Calculated properties

Calculations on LaYO3 (Imma) with HLE16 (remark: doubtful) yield a theoretical smallest direct gap of 1.899 eV.
With HSE06+D3(BJ), we obtain for C8H4N2S2 (P21/c) a theoretical smallest direct gap of 3.786 eV and a hole mass (harmonic mean over directions) of 2.330 m_e.
Calculations on Mg2PbCl6 (P-31m) (+3% equibiaxial strain in (0001)) with RS-DDH yield a theoretical smallest direct gap of 6.125 eV.
With mTASK, we obtain for NaLi2Rh3S6 (R-3) (ε_[0001] = +0.8%, uniaxial) a theoretical smallest direct gap of 1.693 eV.
In experiments on unstrained Ta2O5 (Amm2), the band gap is 4.0 eV (powder, diffuse reflectance). With DD-RSH-CAM, we obtain for Ta2O5 (tantalum pentoxide) (C2/m) (-0.75% equibiaxial strain in (010)) a theoretical smallest direct gap of 6.397 eV.
Calculations on BaBiSe2F (P4/nmm) (ε_[110] = +1.5%, uniaxial) with GW (G0W0 from r2SCAN) yield a theoretical smallest direct gap of 1.127 eV.
Calculations on Ga4TiO8 (C2/m) (at 4 GPa) with DFT-r2SCAN yield a theoretical smallest direct gap of 3.098 eV.
Calculations on HgMoO4 (I41/a) with DFT (LDA) yield a theoretical smallest direct gap of 1.680 eV.
With DFT-HSE06, we obtain for ordered KLi2Sb0.5As0.5 (Pmm2) (+2.25% equibiaxial strain in (001)) a theoretical smallest direct gap of 1.352 eV, a median energy of the optical transitions of 4.205 eV, an energy relative to the unstrained cell of 3.668 meV/atom and a mean in-plane stress, positive in tension of 1.062 GPa.
With DFT-PBEsol, we obtain for ordered AgAl0.5Ga0.5Se2 (I-4) (+1.6% equibiaxial strain in (001), other strain components zero) a theoretical smallest direct gap of 0.561 eV.
With HSE06+D3(BJ), we obtain for PtN2O2 (R-3m) (ε_[1-100] = -2.4%, uniaxial) a theoretical smallest direct gap of 3.825 eV and a median energy of the optical transitions of 7.347 eV.
With DFT-HSE06, we obtain for PbCdSTe (R3m) (-3% biaxial strain in the (0001) plane) a theoretical smallest direct gap of 1.118 eV, an energy relative to the unstrained cell of 14.46 meV/atom and a mean in-plane stress, positive in tension of -2.902 GPa.
With DFT-HSE06, we obtain for Tl3SeO3F3 (R3m) a theoretical smallest direct gap of 3.649 eV and a median energy of the optical transitions of 8.035 eV.
With DFT-r2SCAN, we obtain for ordered Cu2GeTe0.5S0.5Se2 (Cm) (-2% equibiaxial strain in (010)) a theoretical smallest direct gap of 0.158 eV.
With HSE12s, we obtain for In4AsPSb2 (I-4) a theoretical smallest direct gap of 0.536 eV.
Calculations on Ba3MgFe2O9 (P-3m1) with DFT-PBEsol yield a theoretical smallest direct gap of 0.770 eV.
With DFT-r2SCAN, we obtain for ordered W0.75Mo0.25O3 (I4mm) a theoretical smallest direct gap of 0.690 eV.
With B1WC, we obtain for OsAsP (P2/m) a theoretical smallest direct gap of 1.787 eV.
Calculations on BaBiAsO6 (P312) with mBJ yield a theoretical smallest direct gap of 3.004 eV.
When Sr2MnGe2OS6 (P-421m) is measured, the band gap is 3.51 eV (optical). Calculations on Sr2MnGe2OS6 (P-421m) (spins antiparallel between neighbouring (100) planes) with HISS yield a theoretical smallest direct gap of 4.085 eV and a largest spin moment on one atom of 4.471 μB.
With DFT-HSE06, we obtain for UH2O4 (Cmce) (+3% biaxial strain in the (100) plane) a theoretical smallest direct gap of 4.043 eV and a hole mass (harmonic mean over directions) of 1.378 m_e.
Calculations on Li2SiSe3 (Cmc21) with DFT-PBEsol yield a theoretical smallest direct gap of 2.421 eV.
Calculations on Bi2Si3O9 (P63/m) (-1.5% biaxial strain in the (10-10) plane) with B3PW91 yield a theoretical smallest direct gap of 5.327 eV.
Calculations on Bi2TaPO8 (P2/c) with LC-ωPBE yield a theoretical smallest direct gap of 10.39 eV.